Calculated properties

antimony arsenide in R3m by AM05 => volume 26.0 Å³/atom [expt.: SbAs (R-3m): volume 25.35 Å³/atom (diffraction)]
Al1 Bi2 Fe1 O6 in R3 by WC => largest spin moment on one atom 3.708 μB